First-principles data

As measured, GeO2 (rutile, P42/mnm) has a band gap of 4.68 eV. GeO$_2$ (germanium dioxide) in Pmmn, No. 59 was studied in HSE06+D3, where its calculated VBM–CBM gap equals 4.55 eV.
HgY$_2$S$_4$ in P-1, No. 2 was studied in r2SCAN+rVV10, where its calculated VBM–CBM gap equals 1.92 eV.
In the lab, LiSiBO4 (I-4) shows a volume of 9.29 Å³/atom (diffraction). Within DFT-r2SCAN, LiSiBO$_4$ in C222$_1$, No. 20 is found to have an atomic volume of 9.4 A^3/atom.
trirutile lithium hexafluorogermanate was studied in DFT-r2SCAN, where its hole self-trapping energy equals 1.67 eV and its ε$_{STH}$ − ε$_{VBM}$ equals 4.31 eV.